Computed values

MACE-MPA-0 (machine-learned potential) run on CdIn4O8Zn (space group R3m), +1.6% biaxial (0001) strain at constant perpendicular cell length (remark: without LO-TO splitting) finished: highest zone-center phonon = 564 cm-1
HSE run on B3AlN3As (space group Cm) finished: elastic Debye temperature = 1051 K
HSE06+D3(BJ) run on S6Sn2V (space group R-3), keeping the ZrSn2S6 lattice finished: lowest optical phonon at the zone centre (negative if imaginary) = -160.8 cm⁻¹
GGA-PBEsol run on I3K2Na (space group Immm) finished: electron effective mass = 0.30 m_e
HSE03 run on Ge3Nb4SiTa4 (space group Amm2) finished: calculated band gap = 0.00 eV
r²SCAN run on MgZn2Te3 (space group P3m1) finished: density = 4.928 g/cm³, mean distance to the nearest neighbour = 2.669 Å, lattice constant a = 4.394 Å, lattice constant c = 10.84 Å, mean distance from the Te site to its 4 nearest neighbours = 2.698 Å
HSE run on M-YTaO4 (space group C2/c), at 3 GPa finished: lowest optical phonon at the zone centre (negative if imaginary) = 121.0 cm⁻¹
GGA-PBEsol run on GaO5SrTa (space group C2/c) finished: static dielectric constant = 23.6
GGA-PBEsol run on Cu2LuO4Sc (space group P-3m1) finished: lowest optical phonon at the zone centre (negative if imaginary) = 37.93 cm⁻¹, mean electronic relative permittivity = 5.695, long-wavelength refractive index (mean over directions) = 2.386, birefringence (extraordinary less ordinary index) = -0.162
r2SCAN+D4 run on BaO4Sr (space group Cmmm) finished: hole mass (harmonic mean over directions) = 2.626 m_e
r²SCAN run on cubic perovskite BaO3Ru (space group Pm-3m) (remark: doubtful; without LO-TO splitting) finished: highest zone-center phonon = 467 cm-1 [expt.: BaO3Ru (9-layer polytype, R-3m): highest zone-centre phonon = 625 cm⁻¹ (single crystal, 300 K, Raman scattering)]
MACE-MPA-0 (machine-learned potential) run on BaSr3Te4 (space group Pm-3m) finished: volume = 39.6 Å³/atom
GGA-PBEsol run on TaV2Mo5 (space group I4/mmm) (remark: without LO-TO splitting) finished: highest zone-center phonon = 282 cm-1
GGA-PBEsol run on Cu2GaZr (space group Fm-3m), uniaxial [111] strain of -2.25% finished: lowest optical phonon at the zone centre (negative if imaginary) = 138.6 cm⁻¹
GGA-PBEsol run on GeLi2PbSSe3 (space group Cm) finished: electron effective mass = 0.35 m_e
LDA run on F (space group I4/m) finished: lowest optical phonon at the zone centre (negative if imaginary) = -98.98 cm⁻¹
PET-MAD-S 1.6 (machine-learned potential) run on Ge2P3SbZn2 (space group C2) finished: lowest optical phonon at the zone centre (negative if imaginary) = 82.13 cm⁻¹
LDA run on LuZrSbO6 (space group P312) (remark: doubtful: it includes the strain energy of another functional's geometry) finished: formation energy = -2.99 eV/atom
AM05 run on Mg2CdO3 (space group P-3m1), at 6 GPa finished: volume = 10.3 Å³/atom
HSE run on CuRhS2 (space group R-3m) finished: volume = 18.2 Å³/atom
HSE run on Li4Sb2Sr (space group R-3m) finished: calculated band gap = 1.16 eV
GGA-PBEsol run on TiAs (space group P63/mmc), +4.5% uniaxial strain along [11-20] finished: resistivity at 300 K = 38.0 μΩ cm
PET-MAD-S 1.6 (machine-learned potential) run on TeZn (space group P6422) finished: volume = 26.0 Å³/atom [expt.: TeZn (F-43m): volume = 28.22 Å³/atom (diffraction)]
WC run on BaLa3Pd (space group Pm-3m) finished: density of states within about 0.2 eV of the Fermi level = 2.374 states/eV per atom